DFT results

## rutile SnO2 [#136], (001) face, d_slab = 8.0 Å
LDA results
ionization potential: 6.77 eV
expt.: SnO2 (P42/mnm): ionisation energy = 7.9 eV (valence band maximum relative to vacuum)

## baddeleyite-type TiO2 [#14], (001) face, d_slab = 5.0 Å
LDA results
ionization potential: 7.74 eV
expt.: TiO2 (P42/mnm): ionisation energy = 7.36 eV (single crystal, (001) face, photoelectron spectroscopy)

## α-Ga2O3 [R-3c], (0001) surface, 11.2 Å film
PBEsol results
ionization potential: 6.91 eV

## ordered Cd0.8Zn0.2S0.4Se0.6 [#44], (100) face, d_slab = 6.2 Å
optB88-vdW results
ionization potential: 5.83 eV

## α-LiSiNO, (100) face, d_slab = 13.0 Å
PBEsol results
ionization potential: 6.04 eV

## orthorhombic SnSrO3 [#62], (001) face, d_slab = 11.6 Å
PBE results
ionization potential: 5.88 eV
expt.: SnSrO3 (Pnma): ionisation energy = 8.024 eV (film, 11 nm, in situ UPS)

## Bi2Te3 [#166], isolated sheet, thickness of 2 layers
PBE+D3(BJ) results
ionization potential: 4.98 eV
expt.: Bi2Te3 (R-3m): ionisation energy = 5.3 eV (photoemission threshold)

## Sn2SSe [P21/m], sheet, 2 layers
LDA results
ionization potential: 4.59 eV

## HfSSe, isolated sheet
PBEsol results
ionization potential: 5.71 eV

## Sb2SeTe2 [#160], isolated sheet, thickness of 2 layers
HSE06@PBE results
remark: doubtful
ionization potential: 4.50 eV

## InGa3P4 [P3m1], (11-20) surface, 7.9 Å film
HSE06@PBE results
ionization potential: 5.90 eV

## WSeTe [#186], isolated sheet, thickness of 2 layers
LDA results
remark: doubtful
ionization potential: 4.15 eV

## InGaS3 [R32], (10-10) surface, 5.6 Å film
PBE+D4 results
ionization potential: 6.35 eV

## RbAuI3 [C2/m], (100) surface, 11.7 Å film
PBEsol results
ionization potential: 4.93 eV

## Al5P2As3 [R3m], (11-20) surface, 7.9 Å film
HSE06 results
ionization potential: 5.96 eV

## HfO2, (100) film, about 10 Å thick
HSE06@PBE results
ionization potential: 8.41 eV

## CdKSb [#129], (100) face, d_slab = 4.8 Å
PBEsol results
ionization potential: 2.94 eV

## anhydrite (CaSO4), (001) face, d_slab = 14.0 Å
r2SCAN results
ionization potential: 7.47 eV

## ZrS2 [#186], isolated sheet, 1-layer slab
HSE06@PBE results
ionization potential: 6.95 eV
expt.: ZrS2 (P-3m1): ionisation energy = 6.9 eV (single crystal, (001) face, photoemission threshold)

## GaCuBr4 [#10], isolated sheet, 1-layer slab
LDA results
ionization potential: 5.44 eV

## Ga2AlP3 [P3m1], (11-20) surface, 7.8 Å film
LDA results
ionization potential: 5.70 eV

## GeBi2Te4 [#160], isolated sheet, 1-layer slab
HSE06 results
remark: doubtful
ionization potential: 4.80 eV

## C [#227], (111) face, 14.4 Å thick hydrogen-passivated film
LDA results
ionization potential: 3.73 eV

## α-quartz GeO2 [#154], (0001) face, d_slab = 15.2 Å
HSE06@PBE results
ionization potential: 9.76 eV